Simulation summary

When Ba3Zr2Te7 (I4/mmm) is calculated with r²SCAN+D3(BJ)-ATM, the mean atomic volume is 37.3 Å^3/atom. When Lu2F3Cl3 (P-6m2) is calculated with DFT-PBEsol (remark: doubtful), the m_h* (harmonic average over directions) is 1.020 mₑ. We ran SCAN on NbTiO4 (niobium titanium oxide) (P21/c) (remark: doubtful: it includes the strain energy of another functional's geometry) and found that its energy relative to the P4/mmm phase is -184.4 meV atom⁻¹. When Sr3O2Se (P-3m1) is calculated with MACE-MPA-0+D3(BJ) (machine-learned potential), the E_form is -2.57 eV atom⁻¹. When Sn2ZrPbO6 (Fm-3m) is calculated with HSE06@PBE, the calculated minimum direct band gap is 2.858 eV. We ran DFT-PBE on tetragonal WO3 (P4/ncc) (-3% (100) biaxial strain) (remark: doubtful) and found that its m_e* is 0.28 mₑ. Experimentally, unstrained WO3 (P21/c) has an electron mass of 0.9 m_e (298 K, approximate value). We ran DFT-PBE on Mg4PdO6 (magnesium palladium oxide) (R-3c) and found that its static ε_r is 19.8. We ran DFT-PBE on KAgVF6 (F-43m) and found that its E_form is -2.47 eV atom⁻¹. When TiMoN2 (titanium molybdenum nitride) (P3m1) is calculated with SevenNet-l3i5 (machine-learned potential) (remark: without LO-TO splitting), the highest-frequency Γ mode without LO–TO splitting is 666 cm⁻¹. When NbP (niobium phosphide) (I41md) (+1.5% (001) biaxial strain) is calculated with DFT-PBE (remark: without LO-TO splitting), the highest-frequency Γ mode without LO–TO splitting is 377 cm⁻¹. As measured, unstrained NbP (I41md) has a highest zone-centre phonon of 391 cm⁻¹ (single crystal, Raman at room temperature). We ran HSE06@PBE on K2SnGeCl6 (Pm) (-0.75% biaxial strain in the (100) plane) and found that its calculated minimum direct band gap is 3.980 eV. We ran DFT-PBEsol on TiTa3NbC5 (R3m) (-1% uniaxial strain along [0001]) and found that its electronic DOS in a window of about ±0.2 eV centered on the Fermi energy is 0.290 states/eV per atom, its strain energy is 1.600 meV atom⁻¹ and its uniaxial stress σ (positive in tension) is -4.664 GPa. We ran PBE+D3(BJ) on ordered ZrSe0.5Te1.5 (P-6m2) (P3m1 ordering, 15% unlike pairs) and found that its mean atomic volume is 27.9 Å^3/atom. When Ta3NbTi2C6 (C2) (at 10 GPa) is calculated with optB88-vdW, the electronic DOS in a window of about ±0.4 eV centered on the Fermi energy is 0.308 states/eV per atom. We ran EAM (force field) on PtAu (P-6m2) (-0.5% uniaxial strain along [0001]) and found that its strain energy is 0.212 meV atom⁻¹ and its uniaxial stress σ (positive in tension) is -0.845 GPa. When ZrTiO4 (R-3m) is calculated with DFT-PBE, the calculated band gap E_g is 1.53 eV. When ZrTiO4 (alloy, Pbcn) is measured, the band gap is 3.65 eV (diffuse reflectance at room temperature). We ran PET-MAD-S 1.6 (machine-learned potential) on InB3As4 (P-43m) and found that its B_0 is 101 GPa. We ran DFT (LDA) on ordered In0.5Ga0.5S (P-6m2) (+4.5% (0001) biaxial strain) and found that its lowest Γ-point phonon frequency excluding acoustic modes (imaginary reported as negative) is 25.05 cm⁻¹. We ran r²SCAN+rVV10 on NbMoSSe3 (P3m1) and found that its electronic DOS in a window of about ±0.2 eV centered on the Fermi energy is 0.461 states/eV per atom. We ran GFN1-xTB (tight binding) on Ga6P5As (P-4m2) (-1% [100] uniaxial strain) and found that its mean atomic volume is 22.6 Å^3/atom. We ran PET-OMAD-S (machine-learned potential) on ordered Ta0.25Nb0.75Sb (Pmm2) and found that its B_0 is 136 GPa. When SrMgCl4 (P4/mmm) is calculated with DFT-PBE, the m_e* is 0.42 mₑ. We ran SevenNet-0 (machine-learned potential) on BaAl2ZrO6 (P4/mmm) and found that its B_0 is 200 GPa. We ran PBE+U on Cs2LiCoF6 (cesium lithium cobalt fluoride) (P-3m1) and found that its E_form is -2.80 eV atom⁻¹.